Calculated properties

Crystal, Space group, System, expt., Method, Result
BeInAsTe, R3m, -, -, evGW0, calculated band gap 1.91 eV
YCdSbTe, P3m1, -, -, HSE06, formation energy -0.94 eV/atom
AlRhSe3, R3m, start: r²SCAN, -, GW (G₀W₀@r2SCAN), calculated band gap 1.47 eV
InSb, F4̄3m, temperature: 300, "thermal conductivity = 0.17 W/(cm K) (cubic, 300 K)", "Boltzmann equation in PET-MAD, on a structure that the potential relaxed and DFT didn't", "mean lattice thermal conductivity at 300 K by the Boltzmann equation in a learned potential 16.64 W/(m K); lattice thermal conductivity in its best direction at 300 K by the Boltzmann equation in a learned potential 16.64 W/(m K); lattice thermal conductivity in its worst direction at 300 K by the Boltzmann equation in a learned potential 16.64 W/(m K); ratio of the best direction's lattice thermal conductivity to the worst's at 300 K by the Boltzmann equation in a learned potential 1.00; mean lattice thermal conductivity with one isotope of each element at 300 K by the Boltzmann equation in a learned potential 16.74 W/(m K); mean width of the phonons, as a share of their frequency, at 300 K by the Boltzmann equation in a learned potential 0.97 %"
W3Si2O12, Pbcn, -, -, r2SCAN+U, net magnetic moment 0.00 μB/atom
cubic RbNiF3, Pm-3m, -, RbNiF3 (P63/mmc): saturation magnetisation = 0.125 T, r2SCAN+U, largest atomic moment 1.75 μB; magnetisation 0.00 T; lead of parallel spins over the best other order -63 meV per magnetic atom
Sc₇Se₈, Fm3̄m, -, -, r2SCAN, formation energy -1.91 eV/atom
Lu₂ZnS₄, R3̄m, -, -, r2SCAN, shear modulus 35 GPa; Young's modulus 92 GPa
In₂Ga₃O₇, P6₃/mmc, (0001) facet, -, r2SCAN, work function 3.25 eV
Zr₈N₇, Fm3̄m, -, -, r2SCAN, bulk modulus 237 GPa
tetragonal Na₃PS₄, -, (101) facet, -, r2SCAN+rVV10, surface energy 0.39 J/m2
KGa₅SnP₆, P3m1, -, -, HSE06, calculated least direct gap 1.70 eV; density 3.92 g/cm³; energy above competing phases 28 meV/atom
IrTe₂, P2/m, -, "IrTe2 (C2): volume = 23.77 Å³/atom (100 K, diffraction)", vdW-DF-cx, volume 23.9 Å³/atom
ZrTiCN, R3m, -, -, r2SCAN, bulk modulus 256 GPa
YGeAsO₆, P312, -, -, DD-r2SCANH with spin-orbit coupling, calculated band gap 7.37 eV
ZrNb₆, R3̄, (101̄0) facet, -, r2SCAN, work function 4.18 eV
Y₃Cu₂O₆, I4/mmm, -, -, r2SCAN, contrast of the reflectance between polarisations at 633 nm 13 points; mean ε2 of the transitions between bands from 800 to 2500 nm 0.0; mean absorption of a small sphere in water from 700 to 1350 nm 21.8 μm² per μm³; mean absorption of a small sphere in water from 400 to 700 nm 3.9 μm² per μm³
Li₂CrO₃, Fddd, -, -, r2SCAN+U, largest atomic moment 1.67 μB; magnetisation 0.00 T; lead of parallel spins over the best other order -16.7 meV per magnetic atom
LiGaGe2Si5As2, P21/m, -, -, r2SCAN+rVV10, formation energy -0.17 eV/atom
ThTc₂H₆, Pnma, -, -, HSE06, calculated band gap 0.26 eV
Lu3ZrN4, C2/m, -, -, r2SCAN, bulk modulus 208 GPa
RbBiF4, Ama2, -, -, HSE06, calculated least direct gap 6.31 eV
La2AgAuO6, P2/c, -, -, r2SCAN, density 7.30 g/cm³; cohesive energy 5.08 eV/atom
Ti₃Mo₂Ge₃, P6₃/mcm, -, -, r2SCAN, bulk modulus 168 GPa